DFT results

Compound & Space group & System & experiment & Functional & Remark & Result \\
\hline
ordered Cd0.2Zn0.8S & R3m, #160 & +4.5% shear strain between [0001] and [1-100] & Cd0.2Zn0.8S (alloy, F-43m): band gap 3.25 eV (film, 190 nm, optical absorption) & DFT (PBEsol) & - & calculated band gap 1.51 eV \\
Fe2Mn & Fmmm, #69 & - & - & PET-OMat-S (machine-learned potential) & - & volume 11.2 Å³ per atom \\
MnCr3Si4 & R3, #146 & - & - & DFT (PBE) & - & density of states within about 0.2 eV of the Fermi level 0.814 states/eV per atom; spin polarisation near the Fermi level 6.54 %; largest spin moment on one atom 1.402 μB \\
HgSbSeS2 & - & sheet & - & DFT (PBEsol) & - & ionization energy 5.83 eV \\
boron nitride (BN) & P-6m2, #187 & +1.5% shear strain between [1-100] and [0001] & - & vdW-DF-cx & doubtful: differences from other cells or methods may come from unequal k-meshes, smearings or other settings & lowest optical phonon at the zone centre (negative if imaginary) 57.23 cm⁻¹ \\
ordered Ba0.5Sr0.5TiO3 & Fm-3m, #225 & - & - & rigid-ion Morse (force field) & - & bulk modulus 165 GPa \\
InB2N2Sb & Cm, #8 & at 3 GPa & - & PET-MAD-S 1.6 (machine-learned potential) & doubtful: it relaxed to a cell whose proportions differ from the given one's by over 8% & volume 15.2 Å³ per atom \\
PbAu2Ca2 & P4/mbm, #127 & +1% uniaxial strain along [110] & - & DFT (PBE) & doubtful & energy relative to the unstrained cell 0.630 meV/atom \\
ordered Hf0.5Zr0.5SiO4 & C222, #21 & +1% uniaxial strain along [100] & - & r2SCAN meta-GGA & - & lowest optical phonon at the zone centre (negative if imaginary) 95.92 cm⁻¹ \\
TaSiC2 & P6_3mc, #186 & at 5 GPa & - & optB88-vdW & - & calculated band gap 0.00 eV \\
NbTaO5 & P2_1/m, #11 & -0.8% biaxial strain in the (001) plane & - & DFT (PBEsol) & - & calculated smallest direct gap 2.723 eV \\
rock-salt rubidium hydride & - & +0.75% biaxial strain in the (001) plane & - & vdW-DF-cx & doubtful: the differences between the cells may be largely numerical noise or rounding & electron effective mass 0.44 electron masses \\